CaAl₂P₂ (P6₃/mmc)
functional: PBEsol
magnetic moment per atom: 0.00 μB per atom

Na2In3 (P4/m)
functional: r2SCAN
ΔEf: -0.16 eV per atom

CsLiMnSe₂ (I4̄m2)
functional: r²SCAN+rVV10
magnetic moment per atom: 0.00 μB per atom

Na₃Gd₂Ir₂O₈ (P2)
functional: r2SCAN
calculated lowest direct bandgap: 0.36 eV

ScReOs₂B₂ (P6̄2m)
functional: r2SCAN
ΔEf: -0.48 eV per atom

Np₂O₂Te (I4/mmm)
functional: PBE
ΔEf: -2.23 eV per atom

MgZn2-type YbMg₂
functional: r2SCAN
compression modulus: 34 GPa

CsSb (P41)
functional: HSEsol
cell volume per atom: 51.4 Å³ per atom
measured: CsSb (P212121): volume 46.16 Å³/atom (diffraction)

MgPdIn (I4mm)
functional: r²SCAN+rVV10
cell volume per atom: 17.8 Å³ per atom

Ba₂Sr(O₂)₃ (P6̄2m)
functional: r2SCAN
ΔEf: -2.00 eV per atom

LaRh₂B₂C (I4/mmm)
functional: r2SCAN
shear elastic modulus: 62 GPa
tensile modulus: 169 GPa

TlAsTeO₆ (P3̄1c)
functional: r2SCAN
crystal density: 5.99 g cm⁻³
energy relative to competing phases: -13 meV/atom
atomisation energy per atom: 3.84 eV per atom

CaFeVO₅ (P2₁2₁2₁)
functional: r2SCAN
ΔEf: -2.54 eV per atom

Ba2ZnReO6 (Fm-3m)
functional: r2SCAN
largest atom-resolved magnetic moment: 0.45 μ_B
μ0M: 0.09 T
energy change from FM to the most stable non-FM ordering: 13 meV per magnetic atom
measured: net moment 0.024 μB/atom (roughly, the net moment of a canted ferromagnet, at 2 K, by SQUID magnetometry, on a polycrystal)

RaSrHf₂O₆ (Imm2)
functional: r2SCAN
crystal density: 8.82 g cm⁻³
energy relative to competing phases: 25 meV/atom
atomisation energy per atom: 6.89 eV per atom

Mn₂V₂O₇ (manganese pyrovanadate) (Fdd2)
functional: r2SCAN
cell volume per atom: 13.2 Å³ per atom
measured: Mn2V2O7 (C2/m): volume 12.85 Å³/atom (diffraction)

Co₂BeGe₂ (P4̄c2)
functional: r2SCAN
calculated electronic band gap: 0.00 eV

Sr(OH)Cl (P63mc)
functional: r²SCAN+rVV10
crystal density: 3.19 g cm⁻³
atomisation energy per atom: 4.51 eV per atom

MgFeO2 (I41/amd), transition: Néel
functional: r²SCAN+U fit to orders
θCW (fit to energies of magnetic configurations): -69 K

KIF₄ (potassium tetrafluoroiodate) (P2/c)
functional: PBE0
ΔEf: -1.95 eV per atom

Ca₂Ir₂Ge (Immm)
functional: r2SCAN
cell volume per atom: 20.4 Å³ per atom

Th(SO₄)₂ (I4̄m2)
functional: HSE06
calculated lowest direct bandgap: 7.16 eV

BaRhSb (P6̄m2)
functional: r2SCAN
ΔEf: -0.79 eV per atom

Na₂AuH₃ (I4̄m2)
functional: r2SCAN
magnetic moment per atom: 0.00 μB per atom

wurtzite manganese(II) oxide
functional: r²SCAN+U+rVV10
magnetic moment per atom: 0.00 μB per atom

CsPb₂F₆ (Fm3̄m)
functional: r2SCAN
shear elastic modulus: 21 GPa
tensile modulus: 56 GPa

LiAsO₃ (lithium metaarsenate) (C2/c)
functional: HSE06
calculated lowest direct bandgap: 5.46 eV

Ca₂SeI₂ (R3̄m)
functional: HSE06
calculated electronic band gap: 3.75 eV

NaCu5S3 (P6322)
functional: PBE
magnetic moment per atom: 0.00 μB per atom

LuCuS₂ (P3m1)
functional: r²SCAN, on the structure from HSEsol, of the electrons alone, at long wavelengths
n_r2SCAN: 2.775
r²SCAN-calculated refractive index anisotropy Δn: 0.046

Yb₂O₂Se (ytterbium oxyselenide) (P3̄m1)
functional: r2SCAN
ΔEf: -2.99 eV per atom

NiCl₂ (nickel chloride) (Pnnm)
functional: r²SCAN+U+rVV10
crystal density: 3.79 g cm⁻³
energy relative to competing phases: 60 meV/atom
measured: NiCl2 (R-3m): density 3.55 g/cm³